Formula, Space group, System, expt., Functional, Remark, Result
Na2B8O13, P21/c, -, "formation enthalpy = -5902.8 kJ/mol, or -2.6599 eV/atom (298 K)", DFT (LDA), -, formation energy -2.7 eV/atom
rock-salt LiBr, -, -, zone-centre TO phonon = 170.9 cm⁻¹ (300 K), vdW-DF-cx, -, TO phonon at Γ 189 cm⁻¹
NaCl-type RbH, -, -, "optical gap = 4.91 eV (at an unstated temperature, by optical transmission)", B3LYP, -, calculated least direct gap 4.40 eV
CaB6, Pm-3m, -, -, r2SCAN0, -, elastic constant C33 471 GPa; elastic constant C44 48.5 GPa; elastic constant C66 48.5 GPa
portlandite (Ca(OH)2), -, -, "C33 = 32.6 GPa (portlandite), C44 = 11.4 GPa (single crystal, Brillouin scattering), C66 = 31.55 GPa (portlandite)", r2SCAN+D4, -, elastic constant C33 50.8 GPa; elastic constant C44 13.9 GPa; elastic constant C66 37.9 GPa
Na2SrGeS4, R3c, -, "optical gap = 3.8 eV (at an unstated temperature, from the absorption edge)", MS2, -, calculated band gap 3.3 eV
PbB4O7, Pmn21, -, "volume = 8.58 Å³/atom (293 K, diffraction)", DFT-HSE06, -, volume 9 Å³/atom
Tl2O, R-3m, -, volume = 22.51 Å³/atom (diffraction), revTPSS, -, volume 23 Å³/atom
Sc2Al, P63/mmc, -, -, DFT-HSE06, in its own antiferromagnetic order, magnetic moment 0.0 μB/atom
rock-salt MnO, -, -, "a = 4.445 Å (rocksalt, 300 K, diffraction)", LAK, -, lattice constant a 4.462 Å
chalcopyrite AgAlS2, I-42d, on the r2SCAN structure, "band gap = 3.13 eV (single crystal, room-temperature gap)", HISS, -, calculated least direct gap 3.74 eV
EuGa2Se4, Fddd, -, -, vdW-DF-cx, -, spin moment of Eu 6.80 μB
Nb4AlC3, P63/mmc, -, -, optB86b-vdW, -, formation energy -0.6 eV/atom
scheelite-type BaMoO4, I41/a, -, "bulk modulus = 56 GPa (scheelite, high-pressure synchrotron powder X-ray diffraction)", "revPBE, under hydrostatic pressure", -, bulk modulus 48 GPa
Li2B4O7, I41cd, -, -, DFT-r2SCAN, -, bulk modulus 42 GPa
tetragonal PbTiO3, P4mm, -, "volume = 12.62 Å³/atom (298 K, diffraction)", r2SCAN+rVV10, -, volume 13 Å³/atom
tellurobismuthite (Bi2Te3), -, -, "highest zone-centre phonon = 134 cm⁻¹ (single crystal, 298 K, A1g Raman mode, bulk, Raman spectroscopy)", B3LYP, it relaxed far from the starting structure; without LO-TO splitting, highest zone-center phonon 141 cm-1
klockmannite CuSe, -, -, volume = 19.31 Å³/atom (diffraction), AM05, -, volume 20 Å³/atom
orthorhombic BeSiN2, Pna21, -, -, PBE0, -, calculated least direct gap 7.42 eV
BeAlSiO4(OH), P21/c, -, -, optB88-vdW, -, elastic constant C33 307 GPa; elastic constant C44 103 GPa; elastic constant C66 76.7 GPa
alpha-Fe2O3, -, -, "band gap = 2.2 eV (hematite, direct)", r2SCAN0, -, calculated band gap 4.9 eV
scheelite LiYF4, -, -, "C33 = 156 GPa (single crystal), C44 = 40.6 GPa (ultrasonic), C66 = 17.7 GPa (ultrasonic)", PBE+D3, -, elastic constant C33 158 GPa; elastic constant C44 37.9 GPa; elastic constant C66 23.7 GPa
ReCl3, R-3m, -, -, r2SCAN0, -, calculated band gap 2.5 eV
Sr(NO3)2, Pa-3, -, bulk modulus = 33.7 GPa (at 293 K), r2SCAN+D3, -, bulk modulus 39 GPa
LiYbW2O8, P2/c, -, -, PBE+U, -, magnetic moment 0.1 μB/atom
Be2C, Fm-3m, -, -, RPBE, -, bulk modulus 194 GPa
zircon-type LuPO4, I41/amd, -, "shear modulus = 73.3 GPa (Hill average of elastic constants measured by Brillouin scattering), Young's modulus = 192.1 GPa (Hill average of elastic constants measured by Brillouin scattering), Poisson's ratio = 0.31 (Hill average of elastic constants measured by Brillouin scattering), C11 = 320 GPa (Brillouin scattering), C12 = 36 GPa (Brillouin scattering), C13 = 115 GPa (Brillouin scattering)", LAK, -, isotropic shear modulus 77.9 GPa; isotropic Young's modulus 203 GPa; isotropic Poisson's ratio 0.301; elastic constant C11 322 GPa; elastic constant C12 34.6 GPa; elastic constant C13 110 GPa
rhombohedral Sb2Te3, R-3m, -, "shear modulus = 18 GPa (polycrystal, 300 K, resonant ultrasound), Young's modulus = 45 GPa (polycrystal, 300 K, resonant ultrasound)", r2SCAN+D4, -, isotropic shear modulus 18.7 GPa; isotropic Young's modulus 46.1 GPa; isotropic Poisson's ratio 0.229; elastic constant C11 74.8 GPa; elastic constant C12 18.6 GPa; elastic constant C13 16.3 GPa
Bi2Ga4O9, Pbam, -, "a = 7.934, b = 8.301, c = 5.903 Å (diffraction, on the paper's own axes)", r2SCAN+D4, -, lattice constant a 7.923 Å; lattice constant b 8.279 Å; lattice constant c 5.888 Å
monoclinic LaPO4, -, -, "a = 6.839, b = 7.075, c = 6.508 Å (monazite, P21/n setting, powder XRD, on the paper's own axes)", r2SCAN+D3, -, lattice constant a 6.494 Å; lattice constant b 7.071 Å; lattice constant c 8.279 Å; cell angle β 126.60 degrees
Hg3AsS4Br, P63mc, -, -, r2SCAN+D4, -, formation energy -0.3 eV/atom
alpha-Hf, -, -, "shear modulus = 55.8 GPa (hcp), Young's modulus = 136.31 GPa (294 K), Poisson's ratio = 0.289 (hcp), C11 = 181.1 GPa (hexagonal, single crystal, 293 K), C12 = 77.2 GPa (single crystal, 300 K), C13 = 66.1 GPa (hcp, single crystal, 298 K, contains 4.1 mass% Zr)", RPBE, -, isotropic shear modulus 55.8 GPa; isotropic Young's modulus 142 GPa; isotropic Poisson's ratio 0.269; elastic constant C11 175 GPa; elastic constant C12 65.9 GPa; elastic constant C13 62.3 GPa